- HfSnSe2S2, sheet: PBE ΔHf -0.85 eV per atom
- CoPd3Ge2Si2 (#6): SevenNet-0 (machine-learned potential) ΔHf -0.48 eV per atom
- CdI2-type MgBr2, freestanding sheet, number of layers: 1: PBE+D2 (remark: doubtful: it includes the strain energy of another functional's geometry) ΔHf -1.64 eV per atom
- TaNbW2 (C2/c): PET-OMAD-S (machine-learned potential) ΔHf -0.03 eV per atom
- InAlAsSb (#160): PBE ΔHf -0.24 eV per atom
- NaAgSc2TeSe3 (#47): MS2 (remark: doubtful: it includes the strain energy of another functional's geometry) ΔHf -1.14 eV per atom
- MoGeSi (I4mm): PBE ΔHf -0.30 eV per atom
- LiGaVS4 (#74): PBEsol ΔHf -0.85 eV per atom
- LiTaO3 (#167): WC ΔHf -2.92 eV per atom; vs measured: LiTaO3 (rhombohedral, R3c): formation enthalpy = -1416 kJ/mol (powder, 298 K, oxide melt solution calorimetry with thermochemical cycle)
- MoB-type WB: PBEsol ΔHf -0.42 eV per atom; vs measured: formation enthalpy = -17 kcal/mol (298 K)
- InGa4As5 (#44): LDA ΔHf -0.30 eV per atom
- InSc2AlO6 (#146): SevenNet-0 (machine-learned potential) ΔHf -2.90 eV per atom
- MoAl5 (#182): PBE (remark: doubtful: it includes the strain energy of another functional's geometry) ΔHf -0.24 eV per atom
- Mo2AsP3 (#8): optB88-vdW (remark: doubtful: it includes the strain energy of another functional's geometry) ΔHf -0.36 eV per atom
- BeBrCl (#46): PET-OMAD-S+D3(BJ) (machine-learned potential) ΔHf -1.36 eV per atom
- Ti3AlN4 (#156): PBEsol ΔHf -1.40 eV per atom
- RbAlHf2S5O (Amm2): SevenNet-l3i5+D3(BJ) (machine-learned potential) ΔHf -1.64 eV per atom
- BiSbSeTe2 (#160): PET-OMat-S+D3(BJ) (machine-learned potential) ΔHf -0.25 eV per atom
- Ti3Mo2WSe12 (#189): PET-OMat-S (machine-learned potential) (remark: doubtful: it includes the strain energy of another functional's geometry) ΔHf -0.78 eV per atom
- TiZrGeSi3 (#21): PBE (remark: doubtful: it includes the strain energy of another functional's geometry) ΔHf -0.49 eV per atom
- SnGeSi4 (#20): r²SCAN ΔHf 0.09 eV per atom
- Ta4C3N (#42): PBEsol ΔHf -0.54 eV per atom
- InGaSSe (#6): r²SCAN+D4 (remark: doubtful: it includes the strain energy of another functional's geometry) ΔHf -0.70 eV per atom
- orthorhombic MoO3, freestanding sheet, number of layers: 1: vdW-DF-cx (remark: doubtful: it includes the strain energy of another functional's geometry) ΔHf -1.97 eV per atom
- Sr4Li4AlSn3 (#156): LAK (remark: doubtful: it includes the strain energy of another functional's geometry) ΔHf -0.39 eV per atom
- InGaO3 (#155): LDA ΔHf -1.93 eV per atom
- PtSnMoSe6 (#146): LDA (remark: doubtful: it includes the strain energy of another functional's geometry) ΔHf -0.32 eV per atom
- W2CoPtP2 (Pmn21): PBE ΔHf -0.23 eV per atom
- SnCSi4 (#13): r²SCAN (remark: doubtful: it includes the strain energy of another functional's geometry) ΔHf 0.29 eV per atom
- Cu7AuAg4Sn4 (#215): r²SCAN+rVV10 (remark: doubtful: it includes the strain energy of another functional's geometry) ΔHf 0.07 eV per atom
- Ni2GeSi (#25): PBEsol (remark: doubtful: it includes the strain energy of another functional's geometry) ΔHf -0.36 eV per atom
- Sn2Si3CGe4 (#8): PET-MAD-S 1.6 (machine-learned potential) ΔHf 0.25 eV per atom